Calculated properties

With DFT (PBEsol), we obtain for Ti₅Co₁₁ in P4mm (+1.6% equibiaxial strain in (100)) a density of states within about 0.4 eV of the Fermi energy of 1.151 states/eV per atom, a spin polarization around the Fermi energy of -34.47 %, a maximum site-projected spin moment of 1.110 μ_B, an elastic strain energy of 3.446 meV per atom and a half-trace of the in-plane stress tensor (compression negative) of 3.266 GPa. With hybrid DFT (HSE06), we obtain for BaSrTi2O6 in Pmm2 a theoretical minimum direct energy gap of 3.583 eV. Measurements on BaSrTi2O6 (alloy, Pm-3m) find a smallest direct gap of 3.96 eV (film, optical transmittance). Calculations on VNbO4 in Pmma (spins alternating (010) planes) with r2SCAN+rVV10 (remark: doubtful: the gap is so narrow that the bands may be crossed or inverted) yield a theoretical minimum direct energy gap of 0.184 eV. With SevenNet-l3i5 (machine-learned potential), we obtain for InAs (+1% equibiaxial strain in (110)) a lowest ω_opt(Γ) (< 0 if imaginary) of 193.5 1/cm. Calculations on Pt₃ZnO₆ in Cmmm (+0.5% [100] uniaxial strain) with DFT (r2SCAN) yield an elastic strain energy of 0.224 meV per atom and a uniaxial stress (tension positive) of 1.416 GPa. Calculations on CaMgFeH₆ in F4̄3m (+0.75% equibiaxial strain in (110)) with DFT (LDA) yield an elastic strain energy of 0.372 meV per atom and a half-trace of the in-plane stress tensor (compression negative) of 1.209 GPa. With HSE06@PBE, we obtain for Ga₃Al₃P₂As₄ in P3m1 (strained +1.12% in shear between [11̄00] and [0001]) a theoretical minimum direct energy gap of 1.795 eV. Calculations on LaAgTa2O7 in I-4m2 (-3% uniaxial strain along [110], other dimensions held) with r2SCAN+D3(BJ) (remark: doubtful) yield a hole conductivity effective mass (directional harmonic mean) of 3.592 mₑ.